Within HSE06 hybrid DFT, γ-lead tetragermanate is found to have an atomic volume of 12.8 Å^3/atom. In experiments on PbGe4O9 (C2), the volume is 12.59 Å³/atom (diffraction).
Within r2SCAN meta-GGA, MgHf2C (space group P63/mmc) is found to have an atomic volume of 18.2 Å^3/atom.
Within r2SCAN meta-GGA, CaLa2PtAl3Ge2 (space group Amm2, orthorhombic) is found to have an electrical resistivity at 300 K of 129.8 μΩ-cm.
Within DD-RSH-CAM+SOC, Rb2YScS4 (space group P2/m) is found to have a computed energy gap of 3.71 eV.